Relaxed structures from a DFT study of B on O's site in HfO2 (P42/nmc)

They can include metastable forms and reference structures, such as a clean host or a free molecule. Learned potentials proposed many of the starting structures, and made any amorphous part.

A periodic cell (BHf20O39, charge +1), relaxed in r2SCAN with forces of up to 0.16 eV/Å left:
60
Lattice="3.5764 7.1528 -5.2019 3.5764 7.1528 5.2019 7.1528 -3.5764 -5.2019" pbc="T T T"
O 9.692 2.645 -7.94
O 7.973 4.514 -7.512
Hf 9.806 4.572 -6.492
Hf 6.187 4.518 -6.41
O 10.059 6.394 -5.532
O 5.776 6.472 -5.522
O 6.326 2.667 -5.421
O 9.652 2.783 -5.404
O 7.913 4.689 -4.969
O 7.997 8.002 -4.985
O 8.045 0.816 -4.822
O 4.495 4.392 -4.793
O 11.947 8.27 -4.839
Hf 8.027 -1.252 -4.054
Hf 4.519 2.563 -3.951
Hf 11.699 6.345 -4.024
Hf 8.05 2.651 -3.863
Hf 7.949 9.797 -3.853
Hf 8.018 6.348 -3.83
Hf 11.482 9.903 -3.73
Hf 4.369 6.034 -3.556
O 6.29 -0.984 -2.929
O 2.771 2.721 -2.916
O 9.823 6.274 -2.95
O 6.138 9.751 -2.896
O 6.2 2.749 -2.827
O 9.924 2.738 -2.844
O 6.277 6.228 -2.813
O 9.753 9.803 -2.766
O 4.532 0.84 -2.432
O 8.053 4.424 -2.359
O 4.406 7.953 -2.372
O 11.574 7.945 -2.272
O 8.019 8.048 -2.328
O 8.062 1.19 -2.203
O 8.017 11.523 -2.209
O 4.441 4.55 -2.048
Hf 9.971 4.57 -1.607
Hf 2.664 1.024 -1.548
Hf 6.23 0.991 -1.341
Hf 6.345 4.431 -1.264
Hf 6.185 8.038 -1.335
Hf 9.812 8.031 -1.254
Hf 6.269 11.73 -1.238
Hf 2.575 4.514 -1.139
O 2.599 2.602 -0.289
O 9.871 6.154 -0.315
O 6.224 9.835 -0.317
O 6.835 13.669 -0.259
O 6.176 2.666 -0.179
O 6.226 6.226 -0.249
B 0.963 0.235 -0.101
O 4.448 8.042 0.116
O 8.072 7.974 0.217
O 7.981 4.393 0.288
O 4.239 4.465 0.443
Hf 4.497 6.309 1.225
Hf 8.047 6.179 1.299
O 6.225 6.262 2.328
O 4.534 8.221 2.522

A periodic cell (BHf20O39, charge +3), relaxed in r2SCAN with forces of up to 0.22 eV/Å left:
60
Lattice="3.5764 7.1528 -5.2019 3.5764 7.1528 5.2019 7.1528 -3.5764 -5.2019" pbc="T T T"
O 9.793 2.808 -8.117
O 8.048 4.525 -7.489
Hf 9.919 4.552 -6.457
Hf 6.3 4.367 -6.407
O 5.695 6.3 -5.69
O 9.781 2.719 -5.526
O 6.266 2.6 -5.419
O 9.911 6.408 -5.361
O 7.853 7.891 -5.038
O 8.071 0.859 -4.928
O 7.872 4.586 -4.939
O 11.894 8.229 -4.933
O 4.459 4.353 -4.843
Hf 11.676 6.397 -3.999
Hf 8.005 9.679 -4.019
Hf 8.107 -1.069 -3.893
Hf 4.471 2.6 -3.897
Hf 8.02 2.652 -3.935
Hf 8.202 6.24 -3.78
Hf 4.465 6.328 -3.812
Hf 11.491 9.924 -3.699
O 6.312 6.53 -3.053
O 9.707 3.016 -2.999
O 6.321 -0.891 -2.777
O 2.613 2.57 -2.813
O 6.265 2.756 -2.81
O 6.402 9.934 -2.78
O 9.647 10.181 -2.81
O 10.015 6.102 -2.737
O 4.589 0.934 -2.411
O 8.249 8.019 -2.424
O 11.552 8.162 -2.362
O 8.115 1.011 -2.321
O 4.413 4.519 -2.257
O 7.887 4.731 -2.266
O 4.534 8.138 -2.259
Hf 6.337 0.91 -1.387
Hf 2.829 0.951 -1.373
Hf 6.412 7.957 -1.393
Hf 9.662 4.514 -1.341
Hf 6.147 4.369 -1.224
Hf 2.626 4.497 -1.242
Hf 6.226 11.477 -1.22
Hf 9.903 7.924 -1.143
O 6.8 13.46 -0.468
O 6.072 6.235 -0.401
O 2.617 2.648 -0.23
O 6.183 2.574 -0.162
O 6.215 9.726 -0.225
O 9.963 6.174 -0.139
O 8.097 4.387 0.247
O 8.069 7.945 0.184
O 4.386 4.419 0.372
O 4.303 8.122 0.391
Hf 4.46 6.307 1.219
Hf 8.142 6.204 1.352
O 6.348 6.437 2.156
O 4.433 5.1 3.096
O 4.474 7.605 3.189
B 4.455 6.33 3.926

A periodic cell (BHf20O39, atomic moments summing to 0.7 μB), relaxed in r2SCAN with forces of up to 0.20 eV/Å left:
60
Lattice="3.5764 7.1528 -5.2019 3.5764 7.1528 5.2019 7.1528 -3.5764 -5.2019" pbc="T T T"
O 9.927 2.946 -8.24
O 8.075 4.526 -7.564
Hf 9.932 4.44 -6.578
Hf 6.376 4.381 -6.43
O 10.047 2.61 -5.683
O 6.6 6.21 -5.611
O 13.406 9.959 -5.578
O 9.855 6.233 -5.425
O 6.179 2.629 -5.345
O 8.166 4.313 -4.968
O 8.111 0.92 -4.884
O 4.505 4.598 -4.879
O 11.554 8.132 -4.823
O 8.278 8.087 -4.717
Hf 8.122 6.167 -4.01
Hf 4.573 6.5 -3.97
Hf 11.72 9.973 -3.956
Hf 4.442 2.796 -3.868
Hf 11.616 6.3 -3.927
Hf 8.016 2.641 -3.794
Hf 8.213 9.79 -3.651
Hf 8.107 -0.756 -3.637
O 9.847 2.359 -3.026
O 6.344 6.158 -2.995
O 6.311 -0.963 -2.785
O 2.652 2.536 -2.815
O 6.247 2.686 -2.793
O 9.861 6.368 -2.795
O 6.335 9.919 -2.766
O 10.028 9.809 -2.747
O 8.146 4.415 -2.406
O 4.424 4.31 -2.251
O 11.785 8.03 -2.277
O 4.612 8.08 -2.343
O 4.552 0.785 -2.209
O 8.016 0.91 -2.182
O 8.198 11.535 -2.224
O 8.105 8.209 -2.106
Hf 2.562 0.647 -1.699
Hf 6.326 4.476 -1.412
Hf 10.004 8.09 -1.321
Hf 6.379 11.714 -1.324
Hf 9.864 4.661 -1.238
Hf 6.307 8.135 -1.153
Hf 6.235 0.973 -1.102
Hf 2.727 4.236 -1.137
O 5.982 6.188 -0.44
O 2.22 2.316 -0.24
O 6.289 2.822 -0.177
O 9.705 6.433 -0.192
O 6.241 9.98 -0.192
B 1.265 1.224 0.023
O 8.056 4.594 0.201
O 4.493 8.115 0.18
O 4.167 4.235 0.398
O 7.71 8.062 0.489
Hf 4.399 6.236 1.093
Hf 8.158 6.302 1.384
O 6.216 6.237 2.154
O 4.278 7.913 2.607

A periodic cell (BHf48O95, charge +1), relaxed in r2SCAN:
144
Lattice="0 -7.1528 10.4038 7.1528 -10.7293 0 7.1528 10.7293 0" pbc="T T T"
O 4.456 -6.297 0.317
O 7.887 -6.326 0.321
O 8.002 -2.744 0.295
O 4.412 0.854 0.255
O 8.01 0.857 0.324
O 11.522 0.889 0.308
O 4.575 4.486 0.318
O 7.993 8.018 0.318
O 11.37 -2.783 0.355
O 4.178 -2.556 0.35
O 7.97 4.466 0.363
Hf 8.169 -8.256 1.176
Hf 8.105 -4.554 1.335
Hf 4.48 -4.432 1.265
Hf 8.112 -0.98 1.3
Hf 11.626 -0.972 1.286
Hf 4.523 2.707 1.303
Hf 8.086 6.234 1.347
Hf 11.705 -4.509 1.357
Hf 4.59 -0.866 1.419
Hf 8.104 2.666 1.36
Hf 11.726 2.668 1.384
Hf 0.943 -1.015 1.51
O 9.855 -8.081 2.313
O 2.727 -4.472 2.336
O 9.898 -4.49 2.331
O 6.264 -4.446 2.286
O 9.854 -0.888 2.347
O 13.384 -0.925 2.317
O 6.287 2.671 2.318
O 9.89 2.705 2.34
O 6.385 -8.053 2.356
O 2.772 -0.929 2.364
O 6.358 -0.886 2.376
O 6.306 6.262 2.376
O 8.099 -9.9 2.833
O 4.528 -6.287 2.897
O 8.1 -6.105 2.944
O 0.935 -2.666 2.936
O 4.548 -2.663 2.9
O 8.104 -2.701 2.897
O 11.659 -2.68 2.914
O 4.535 0.874 2.88
O 8.104 0.955 2.917
O 11.673 0.959 2.915
O 4.517 4.445 2.911
O 8.088 4.466 3.001
Hf 6.311 -9.747 3.895
Hf 2.759 -6.238 3.945
Hf 6.316 -6.232 3.876
Hf 9.878 -6.191 3.915
Hf 6.323 -2.679 3.91
Hf 9.884 -2.654 3.909
Hf 2.764 -2.641 3.939
Hf 13.428 -2.622 3.945
Hf 2.75 0.949 3.895
Hf 6.332 0.904 3.931
Hf 9.882 0.921 3.917
Hf 6.293 4.495 3.972
O 6.298 -11.54 4.902
O 9.913 -7.993 4.915
O 6.248 -4.466 4.927
O 2.617 -4.434 4.917
O 9.926 -4.428 4.947
O 6.23 -0.905 4.936
O 9.92 -0.886 4.938
O 2.744 -0.825 4.925
O 6.369 2.686 4.924
O 9.776 2.689 4.949
O 6.28 -7.982 4.955
O 13.512 -4.417 4.956
O 8.091 -9.755 5.443
O 4.478 -9.768 5.521
O 4.412 -6.228 5.488
O 8.113 -6.215 5.51
O 11.72 -6.215 5.503
O 4.43 -2.669 5.493
O 8.081 -2.661 5.492
O 0.922 -2.569 5.486
O 11.729 -2.644 5.519
O 8.059 0.84 5.492
O 4.519 0.951 5.488
O 8.036 4.504 5.744
Hf 8.043 -11.514 6.49
Hf 8.075 -8.001 6.505
Hf 11.613 -7.998 6.512
Hf 4.547 -4.441 6.503
Hf 8.085 -4.436 6.517
Hf 11.646 -4.428 6.548
Hf 0.873 -4.332 6.467
Hf 4.487 -0.849 6.482
Hf 11.627 -0.84 6.5
Hf 8.074 2.623 6.488
Hf 4.498 -8.001 6.551
Hf 8.078 -0.918 6.561
O 9.839 -11.628 7.508
O 6.257 -11.477 7.486
O 9.833 -8.073 7.523
O 2.684 -4.556 7.515
O 9.837 -4.346 7.534
O 6.331 -4.243 7.485
O 6.273 -0.851 7.528
O 9.874 -0.787 7.548
O 6.276 2.847 7.514
O 6.318 -8.076 7.555
O 2.702 -7.823 7.555
O 13.433 -4.561 7.574
O 4.708 -6.159 8.019
O 7.999 -13.426 8.072
O 8.083 -9.854 8.081
O 8.046 -6.208 8.09
O 11.475 -6.227 8.06
O 4.46 -2.672 8.097
O 11.667 -2.67 8.111
O 4.479 0.88 8.086
O 8.054 0.991 8.073
O 4.435 -9.692 8.154
O 8.088 -2.535 8.156
O 0.877 -6.25 8.812
Hf 6.299 -9.856 9.045
Hf 2.933 -6.063 9.038
Hf 2.659 -2.625 9.023
Hf 9.863 -9.879 9.135
Hf 6.261 -2.703 9.135
Hf 9.874 -2.692 9.128
Hf 6.283 0.826 9.075
Hf 6.258 -13.5 9.209
Hf 2.657 -9.789 9.18
Hf 13.176 -6.375 9.152
Hf 6.347 -6.335 9.198
Hf 9.782 -6.258 9.178
O 12.996 -8.197 10.044
O 9.692 -11.7 10.113
O 6.07 -11.598 10.077
O 9.745 -8.07 10.124
O 2.179 -7.854 10.1
O 6.219 -4.516 10.104
O 9.72 -4.463 10.133
O 2.754 -4.318 10.128
O 6.21 -0.87 10.144
O 9.808 -0.896 10.129
O 6.21 -15.307 10.187
O 6.22 -8.109 10.188
B 1.143 -6.652 10.222

A periodic cell (BHf48O95, charge +3), relaxed in r2SCAN:
144
Lattice="0 -7.1528 10.4038 7.1528 -10.7293 0 7.1528 10.7293 0" pbc="T T T"
O 4.345 0.807 0.211
O 11.726 0.805 0.212
O 4.516 -6.283 0.296
O 8.028 -6.2 0.269
O 8.036 -2.727 0.261
O 11.891 -2.554 0.307
O 4.173 -2.546 0.307
O 8.04 0.867 0.289
O 4.397 4.444 0.297
O 8.036 4.381 0.317
O 8.028 7.908 0.348
Hf 8.035 -8.156 1.196
Hf 4.424 -4.431 1.262
Hf 11.648 -4.437 1.266
Hf 8.037 -0.967 1.288
Hf 4.46 2.684 1.314
Hf 11.613 2.685 1.312
Hf 8.034 6.137 1.346
Hf 8.037 -4.479 1.371
Hf 4.546 -0.877 1.415
Hf 11.529 -0.882 1.415
Hf 8.037 2.637 1.389
Hf 0.885 -1.078 1.525
O 6.273 -8.129 2.276
O 9.799 -8.135 2.276
O 2.674 -4.491 2.342
O 6.222 -4.524 2.304
O 9.85 -4.522 2.306
O 2.732 -0.939 2.336
O 13.344 -0.941 2.335
O 6.237 2.652 2.329
O 9.837 2.654 2.328
O 6.246 6.241 2.345
O 6.31 -0.924 2.374
O 9.764 -0.932 2.373
O 8.035 -9.923 2.819
O 4.456 -6.337 2.864
O 8.037 -6.264 2.871
O 8.037 -2.757 2.886
O 4.505 -2.7 2.878
O 11.571 -2.699 2.88
O 4.491 0.854 2.87
O 8.039 0.924 2.912
O 11.582 0.851 2.87
O 4.464 4.39 2.867
O 0.885 -2.652 2.953
O 8.036 4.437 2.968
Hf 6.246 -9.81 3.87
Hf 2.706 -6.246 3.943
Hf 6.247 -6.238 3.857
Hf 9.825 -6.236 3.861
Hf 2.721 -2.657 3.926
Hf 6.266 -2.671 3.934
Hf 9.812 -2.667 3.935
Hf 13.356 -2.658 3.928
Hf 2.671 0.919 3.869
Hf 6.27 0.909 3.945
Hf 9.806 0.913 3.948
Hf 6.214 4.478 3.948
O 6.234 -11.586 4.922
O 6.242 -8.027 4.893
O 9.831 -8.028 4.893
O 6.221 -4.473 4.919
O 9.855 -4.471 4.918
O 2.634 -4.438 4.93
O 13.434 -4.438 4.933
O 2.682 -0.86 4.923
O 6.281 2.682 4.945
O 9.785 2.686 4.947
O 6.233 -0.893 4.956
O 9.834 -0.89 4.957
O 8.039 -9.808 5.422
O 4.423 -6.24 5.447
O 4.452 -9.809 5.482
O 8.041 -6.239 5.469
O 11.652 -6.239 5.45
O 4.439 -2.66 5.48
O 8.036 -2.667 5.484
O 11.631 -2.656 5.479
O 0.878 -2.617 5.481
O 4.465 0.917 5.483
O 8.034 0.885 5.511
O 8.032 4.49 5.685
Hf 8.044 -8.035 6.44
Hf 8.045 -11.567 6.476
Hf 4.485 -8.026 6.478
Hf 11.6 -8.027 6.477
Hf 4.502 -4.45 6.481
Hf 8.042 -4.458 6.47
Hf 0.886 -4.364 6.464
Hf 11.578 -4.448 6.478
Hf 4.467 -0.861 6.497
Hf 11.62 -0.862 6.5
Hf 8.04 2.655 6.543
Hf 8.041 -0.904 6.554
O 6.261 -11.606 7.529
O 9.828 -11.609 7.531
O 6.289 -8.094 7.514
O 9.796 -8.098 7.515
O 2.728 -7.868 7.53
O 2.673 -4.649 7.497
O 13.405 -4.643 7.5
O 6.302 -4.327 7.501
O 9.781 -4.31 7.495
O 6.197 2.871 7.526
O 6.231 -0.836 7.559
O 9.849 -0.828 7.556
O 8.044 -9.871 8.045
O 4.671 -6.196 7.988
O 11.404 -6.189 7.988
O 8.042 -13.471 8.078
O 4.439 -9.783 8.107
O 8.046 -6.231 8.067
O 4.415 -2.731 8.09
O 11.669 -2.715 8.087
O 8.044 -2.542 8.141
O 4.495 0.948 8.107
O 8.037 0.968 8.089
O 0.885 -6.393 8.616
Hf 6.268 -9.815 9.027
Hf 9.821 -9.818 9.029
Hf 2.947 -6.149 8.98
Hf 13.127 -6.148 8.98
Hf 2.655 -9.904 9.144
Hf 6.334 -6.3 9.145
Hf 6.234 -2.744 9.086
Hf 9.859 -2.741 9.088
Hf 6.266 -13.342 9.158
Hf 9.75 -6.306 9.154
Hf 2.668 -2.616 9.155
Hf 6.277 0.819 9.153
B 0.882 -7.061 9.921
O 2.125 -7.904 10.035
O 6.794 2.824 10.03
O 6.342 -15.207 10.1
O 6.095 -11.536 10.117
O 9.97 -11.543 10.119
O 2.574 -4.477 10.098
O 6.164 -4.529 10.126
O 9.913 -4.527 10.123
O 6.205 -0.968 10.134
O 9.869 -0.96 10.129
O 6.25 -8.078 10.167
O 9.828 -8.083 10.17

A periodic cell (BHf48O95, charge -2, atomic moments summing to 0.7 μB), relaxed in r2SCAN:
144
Lattice="0 -7.1528 10.4038 7.1528 -10.7293 0 7.1528 10.7293 0" pbc="T T T"
B 0.931 0.928 0.091
O 8.053 8.235 0.248
O 8.129 -6.413 0.254
O 4.219 -6.167 0.339
O 8.093 -2.772 0.324
O 4.663 -2.736 0.314
O 11.54 -2.696 0.309
O 8.085 0.897 0.3
O 11.406 0.925 0.322
O 4.624 4.507 0.299
O 8.059 4.569 0.264
O 4.869 0.884 0.396
Hf 8.042 2.741 1.222
Hf 8.053 6.392 1.233
Hf 8.057 -4.593 1.251
Hf 11.626 -4.462 1.317
Hf 4.481 -0.905 1.252
Hf 8.045 -0.928 1.259
Hf 11.598 -0.862 1.259
Hf 4.476 2.673 1.258
Hf 11.576 2.734 1.253
Hf 7.991 -8.116 1.42
Hf 4.48 -4.453 1.361
Hf 0.861 -0.805 1.424
O 6.181 -8.015 2.333
O 9.852 -8.033 2.305
O 6.287 -4.497 2.312
O 9.82 -4.52 2.3
O 2.666 -4.375 2.286
O 2.708 -0.887 2.293
O 6.272 -0.918 2.31
O 9.832 -0.922 2.306
O 13.346 -0.913 2.336
O 6.284 2.714 2.29
O 9.806 2.707 2.299
O 6.274 6.286 2.283
O 8.059 4.5 2.805
O 8.034 -6.255 2.907
O 4.452 -6.2 2.905
O 11.609 -2.757 2.91
O 0.879 -2.683 2.901
O 4.481 -2.7 2.904
O 8.054 -2.68 2.901
O 4.471 0.913 2.905
O 8.048 0.867 2.863
O 11.6 0.884 2.896
O 4.482 4.488 2.884
O 8.021 -9.83 2.98
Hf 6.275 0.869 3.85
Hf 6.295 4.436 3.829
Hf 6.188 -9.845 3.948
Hf 2.64 -6.304 3.865
Hf 9.848 -6.253 3.874
Hf 6.237 -6.243 3.911
Hf 2.679 -2.71 3.896
Hf 6.275 -2.671 3.877
Hf 9.826 -2.689 3.886
Hf 13.395 -2.709 3.906
Hf 2.708 0.898 3.925
Hf 9.811 0.864 3.872
O 6.263 -11.638 4.912
O 6.277 -8.035 4.923
O 9.818 -8.03 4.911
O 2.656 -4.503 4.876
O 9.86 -4.477 4.907
O 13.46 -4.515 4.883
O 6.245 -4.449 4.913
O 2.662 -0.899 4.895
O 6.225 -0.898 4.904
O 9.922 -0.914 4.901
O 9.859 2.65 4.878
O 6.31 2.654 4.868
O 8.076 4.427 5.343
O 8.075 0.834 5.446
O 4.533 -9.834 5.506
O 8.054 -9.837 5.54
O 4.496 -6.267 5.489
O 11.639 -6.287 5.467
O 8.036 -6.245 5.487
O 0.901 -2.695 5.475
O 4.423 -2.699 5.499
O 8.065 -2.68 5.477
O 11.683 -2.724 5.509
O 4.423 0.894 5.495
Hf 0.892 -4.519 6.4
Hf 8.003 2.662 6.418
Hf 8.076 -11.628 6.502
Hf 4.51 -8.032 6.516
Hf 8.042 -8.027 6.499
Hf 11.575 -8.044 6.515
Hf 4.505 -4.48 6.513
Hf 8.053 -4.469 6.51
Hf 11.601 -4.518 6.503
Hf 4.466 -0.9 6.497
Hf 8.041 -0.916 6.515
Hf 11.628 -0.917 6.498
O 6.227 2.543 7.444
O 6.275 -11.712 7.494
O 9.855 -11.708 7.498
O 6.285 -8.171 7.511
O 9.817 -8.151 7.513
O 2.668 -8.072 7.452
O 2.669 -4.57 7.462
O 6.282 -4.502 7.498
O 9.833 -4.49 7.498
O 13.419 -4.468 7.486
O 6.255 -0.936 7.494
O 9.827 -0.906 7.489
O 0.816 -6.344 7.814
O 8.09 -13.49 8.059
O 8.061 -9.988 8.129
O 4.488 -9.925 8.091
O 4.544 -6.329 8.076
O 8.059 -6.311 8.072
O 11.586 -6.297 8.053
O 4.493 -2.749 8.087
O 8.05 -2.675 8.071
O 11.601 -2.659 8.098
O 4.455 0.805 8.108
O 8.045 0.895 8.053
Hf 2.571 -6.294 8.935
Hf 6.291 -13.424 8.996
Hf 2.685 -9.766 9.042
Hf 6.274 -9.894 9.123
Hf 9.831 -9.889 9.132
Hf 6.276 -6.258 9.145
Hf 9.828 -6.244 9.127
Hf 13.473 -6.155 9.093
Hf 2.705 -2.767 9.092
Hf 6.274 -2.611 9.12
Hf 9.826 -2.594 9.132
Hf 6.255 0.99 9.067
O 5.885 -15.102 10.046
O 3.118 -8.043 9.98
O 3.078 -4.548 10.011
O 6.336 -11.738 10.115
O 9.846 -11.718 10.106
O 6.428 -8.108 10.072
O 9.779 -8.08 10.089
O 13.172 -7.985 10.055
O 6.405 -4.42 10.063
O 9.742 -4.422 10.067
O 6.322 -0.792 10.09
O 9.74 -0.766 10.086

A periodic cell (BHf48O95, atomic moments summing to 0.7 μB), relaxed in r2SCAN:
144
Lattice="0 -7.1528 10.4038 7.1528 -10.7293 0 7.1528 10.7293 0" pbc="T T T"
B 0.57 0.681 0.099
O 8.172 -6.3 0.235
O 11.714 0.792 0.22
O 4.234 -6.237 0.322
O 8.077 -2.795 0.261
O 4.514 -2.719 0.286
O 12.038 -2.521 0.303
O 8.111 0.797 0.295
O 4.627 0.867 0.293
O 4.545 4.435 0.295
O 8.102 4.411 0.255
O 8.013 7.995 0.284
Hf 8.054 -8.188 1.225
Hf 11.685 -4.4 1.194
Hf 11.637 2.676 1.213
Hf 8.047 -4.574 1.338
Hf 4.448 -4.491 1.321
Hf 8.017 -1.003 1.276
Hf 4.485 -0.9 1.259
Hf 8.045 2.616 1.283
Hf 4.457 2.659 1.316
Hf 8.064 6.193 1.252
Hf 11.554 -0.867 1.396
Hf 0.959 -1.048 1.45
O 9.892 -4.558 2.242
O 6.269 -8.158 2.26
O 9.817 -8.129 2.316
O 2.661 -4.569 2.311
O 6.254 -4.594 2.296
O 2.783 -1.054 2.347
O 6.254 -1.023 2.301
O 9.777 -0.989 2.35
O 13.407 -0.982 2.294
O 6.272 2.586 2.307
O 9.847 2.553 2.262
O 6.271 6.172 2.265
O 8.053 4.363 2.834
O 8.085 -9.953 2.939
O 4.48 -6.361 2.877
O 8.054 -6.254 2.884
O 4.488 -2.855 2.923
O 8.042 -2.805 2.873
O 0.911 -2.746 2.924
O 11.601 -2.741 2.85
O 4.471 0.84 2.891
O 8.026 0.822 2.89
O 11.61 0.773 2.88
O 4.488 4.327 2.882
Hf 9.861 -6.253 3.842
Hf 6.271 -9.825 3.868
Hf 2.677 -6.261 3.851
Hf 6.263 -6.231 3.889
Hf 2.718 -2.663 3.935
Hf 6.261 -2.663 3.899
Hf 9.824 -2.672 3.887
Hf 13.398 -2.667 3.882
Hf 2.7 0.941 3.937
Hf 6.256 0.924 3.901
Hf 9.809 0.913 3.892
Hf 6.273 4.467 3.869
O 6.289 -11.617 4.895
O 6.284 -8.044 4.88
O 9.827 -8.003 4.93
O 2.675 -4.498 4.913
O 9.862 -4.475 4.874
O 13.441 -4.468 4.855
O 6.246 -4.449 4.911
O 2.671 -0.873 4.915
O 6.224 -0.883 4.908
O 9.849 -0.895 4.917
O 6.255 2.681 4.93
O 9.874 2.688 4.879
O 11.649 -2.656 5.442
O 8.048 4.463 5.395
O 4.498 -9.818 5.471
O 8.059 -9.797 5.491
O 4.504 -6.238 5.476
O 8.019 -6.221 5.483
O 11.643 -6.236 5.456
O 0.919 -2.666 5.477
O 4.432 -2.654 5.503
O 8.04 -2.651 5.458
O 4.435 0.935 5.499
O 8.069 0.922 5.478
Hf 0.947 -4.489 6.408
Hf 11.555 -4.452 6.447
Hf 8.058 -11.607 6.461
Hf 4.473 -8.033 6.463
Hf 8.015 -8.014 6.472
Hf 11.592 -8.015 6.507
Hf 4.487 -4.468 6.492
Hf 8.025 -4.446 6.477
Hf 4.485 -0.86 6.511
Hf 8.069 -0.88 6.495
Hf 11.612 -0.883 6.474
Hf 8.024 2.709 6.499
O 13.416 -4.399 7.434
O 9.79 -4.19 7.425
O 6.257 -11.561 7.494
O 9.833 -11.478 7.477
O 9.793 -8.029 7.54
O 2.7 -7.905 7.461
O 6.251 -7.91 7.488
O 6.269 -4.352 7.507
O 2.704 -4.337 7.501
O 9.844 -0.766 7.492
O 6.279 -0.611 7.475
O 6.216 2.807 7.536
O 0.917 -6.142 7.917
O 11.476 -6.11 8
O 8.094 -13.293 8.065
O 7.986 -9.773 8.066
O 4.485 -9.743 8.078
O 8.078 -6.154 8.087
O 4.492 -6.128 8.091
O 11.625 -2.563 8.067
O 4.512 -2.529 8.091
O 8.006 -2.487 8.085
O 4.47 1.02 8.125
O 8.096 1.069 8.08
Hf 13.375 -6.013 8.888
Hf 6.288 -13.33 8.982
Hf 9.776 -9.851 9.002
Hf 2.654 -6.272 9.037
Hf 6.234 -9.895 9.116
Hf 2.699 -9.836 9.095
Hf 6.256 -6.302 9.098
Hf 2.722 -2.705 9.119
Hf 6.273 -2.749 9.121
Hf 9.835 -2.708 9.102
Hf 6.308 0.883 9.067
Hf 9.807 -6.371 9.157
O 6.006 -15.013 10.023
O 9.865 -4.546 10.043
O 6.283 -0.924 10.048
O 7 3.08 10.04
O 6.241 -11.676 10.128
O 10.082 -11.564 10.054
O 6.332 -8.1 10.093
O 2.799 -8.048 10.094
O 2.801 -4.515 10.106
O 6.367 -4.513 10.108
O 9.786 -0.86 10.091
O 9.882 -8.149 10.176

A periodic cell (BHf48O95, charge +2, atomic moments summing to 0.7 μB), relaxed in r2SCAN:
144
Lattice="0 -7.1528 10.4038 7.1528 -10.7293 0 7.1528 10.7293 0" pbc="T T T"
O 11.674 0.981 0.205
O 8.047 -6.227 0.313
O 11.492 -2.671 0.304
O 4.534 -2.642 0.293
O 8.112 -2.628 0.295
O 4.549 0.913 0.263
O 8.08 0.996 0.301
O 4.575 4.559 0.305
O 8.057 4.567 0.321
O 8.177 8.078 0.288
O 4.842 -6.373 0.36
Hf 4.478 -4.49 1.279
Hf 8.057 -4.397 1.288
Hf 11.61 -4.416 1.339
Hf 4.435 -0.873 1.34
Hf 11.618 -0.884 1.279
Hf 0.876 -0.807 1.277
Hf 8.036 -0.836 1.304
Hf 4.482 2.75 1.276
Hf 7.999 2.802 1.345
Hf 11.519 2.685 1.422
Hf 8.004 6.341 1.37
Hf 8.043 -7.908 1.51
O 9.901 -7.983 2.34
O 6.266 -4.476 2.323
O 2.677 -4.412 2.282
O 2.642 -0.855 2.34
O 6.252 -0.91 2.314
O 9.834 -0.84 2.288
O 13.412 -0.776 2.287
O 6.243 2.707 2.344
O 6.203 -7.981 2.363
O 9.828 -4.468 2.356
O 9.761 2.715 2.397
O 6.234 6.347 2.353
O 8.048 -9.748 2.857
O 8.049 -6.287 2.941
O 4.392 -6.232 2.899
O 0.863 -2.656 2.9
O 4.456 -2.67 2.878
O 8.051 -2.68 2.888
O 11.62 -2.619 2.897
O 4.465 0.857 2.866
O 8.016 0.856 2.887
O 11.586 0.951 2.859
O 4.497 4.514 2.898
O 8.008 4.509 2.971
Hf 6.237 -9.852 3.879
Hf 6.202 -6.279 3.901
Hf 9.881 -6.284 3.921
Hf 2.664 -2.707 3.885
Hf 6.248 -2.733 3.875
Hf 9.834 -2.74 3.907
Hf 13.402 -2.726 3.944
Hf 2.691 0.843 3.894
Hf 6.241 0.809 3.895
Hf 9.798 0.825 3.898
Hf 2.641 -6.295 3.983
Hf 6.224 4.4 3.99
O 6.18 -11.618 4.901
O 6.219 -8.054 4.927
O 9.86 -8.079 4.917
O 2.553 -4.471 4.911
O 6.222 -4.502 4.938
O 6.235 -0.973 4.927
O 9.878 -0.957 4.896
O 2.674 -0.917 4.926
O 6.326 2.586 4.925
O 9.878 -4.513 4.965
O 13.449 -4.502 4.959
O 9.754 2.62 4.956
O 8.003 -9.872 5.449
O 4.433 -9.846 5.469
O 4.399 -6.286 5.471
O 8.04 -6.292 5.495
O 11.66 -6.323 5.474
O 0.827 -2.655 5.492
O 4.41 -2.746 5.486
O 8.062 -2.749 5.474
O 11.65 -2.745 5.524
O 4.467 0.829 5.46
O 8.064 0.762 5.468
O 8.034 4.409 5.699
Hf 11.631 -0.909 6.449
Hf 8.029 -11.603 6.53
Hf 4.465 -8.08 6.511
Hf 8 -8.09 6.464
Hf 11.521 -8.135 6.484
Hf 4.48 -4.51 6.522
Hf 8.023 -4.524 6.494
Hf 11.592 -4.513 6.534
Hf 0.872 -4.425 6.48
Hf 4.441 -0.959 6.479
Hf 8.04 -1.007 6.514
Hf 8.074 2.519 6.459
O 9.742 -8.351 7.448
O 6.222 -11.833 7.525
O 9.829 -11.698 7.521
O 6.266 -8.197 7.507
O 13.398 -4.796 7.544
O 2.662 -4.735 7.492
O 6.277 -4.473 7.539
O 9.858 -1.038 7.48
O 6.234 -0.92 7.527
O 6.255 2.756 7.506
O 2.673 -7.974 7.561
O 9.771 -4.447 7.573
O 11.346 -6.408 7.986
O 4.636 -6.318 8.036
O 8.063 -13.582 8.088
O 7.986 -10.034 8.117
O 4.443 -9.873 8.073
O 8.06 -6.323 8.077
O 4.444 -2.751 8.085
O 8.006 -2.646 8.104
O 4.487 0.892 8.084
O 8.081 0.884 8.066
O 11.672 -2.917 8.173
O 0.904 -6.371 8.868
Hf 13.099 -6.436 8.956
Hf 9.811 -2.658 9.028
Hf 6.268 0.865 9.048
Hf 6.23 -9.768 9.115
Hf 9.806 -9.791 9.109
Hf 2.944 -6.216 9.122
Hf 2.668 -2.632 9.124
Hf 6.219 -2.619 9.132
Hf 6.299 -13.363 9.155
Hf 2.702 -9.794 9.172
Hf 6.332 -6.196 9.153
Hf 9.738 -6.123 9.21
O 6.311 -11.577 10.105
O 9.808 -11.626 10.137
O 13.319 -8.147 10.122
O 6.362 -8.001 10.114
O 9.838 -7.966 10.075
O 2.919 -4.397 10.089
O 6.302 -4.41 10.142
O 10.073 -0.932 10.075
O 6.287 -0.813 10.147
B 7.819 -16.669 10.229
O 6.833 -15.54 10.162
O 2.754 -8 10.177
O 9.877 -4.356 10.218
